First-principles data

compound; space group; functional; remark; result; lab value
defect chalcopyrite cadmium gallium sulfide; -; LDA; -; "unit cell dimension a 5.433 Å; c-axis lattice parameter 10.109 Å"; a = 5.536, c = 10.16 Å (defect chalcopyrite, powder, 300 K, X-ray diffraction)
HgYCsSe3; Cmcm; r²SCAN+rVV10; -; "unit cell dimension a 4.237 Å; lattice parameter b 15.836 Å; c-axis lattice parameter 11.044 Å"; a = 4.223, b = 15.839, c = 10.997 Å (153 K, diffraction, on the paper's own axes)
trinickel tellurate (Ni3TeO6); R3; r2SCAN; in its own antiferromagnetic order; total magnetic moment per atom 0.00 Bohr magnetons per atom; -
normal spinel magnesium aluminum oxide; -; r²SCAN+rVV10; -; ε(0) 7.8; static permittivity = 8.6 (spinel, ceramic, plasma-sprayed free-standing coating, at 10 kHz)
L10 platinum manganese; -; HSE06; -; "unit cell dimension a 2.877 Å; c-axis lattice parameter 3.649 Å"; a = 2.726, c = 3.712 Å (diffraction)
alpha-aluminium oxide; R-3c; B3LYP; -; calculated minimum vertical gap between the valence and conduction bands 8.41 eV; band gap = 8.8 eV (α (sapphire))
inyoite (CaB3O3(OH)5·4H2O); -; rev-vdW-DF2; it relaxed far from the starting structure; formation enthalpy -1.60 eV per atom; -
cerium monosilicide (CeSi); Pnma; rVV10; -; formation enthalpy -0.59 eV per atom; -